DFT results

Crystal  Symmetry  Functional  Remark  Result  expt.
InAlPAs  P3m1  MACE-MPA-0 (machine-learned potential)  -  energy of formation -0.35 eV/atom  -
Y3ScO6  Cmc21  TPSS  doubtful: it includes the strain energy of another functional's geometry  energy of formation -3.60 eV/atom  -
CoPt  P63/mmc  PBEsol  -  volume 13.1 Å³/atom  CoPt (P4/mmm): volume = 13.34 Å³/atom (diffraction)
VZnAs  C2  PBE  -  density of states within about 0.2 eV of the Fermi level 0.787 states/eV per atom  -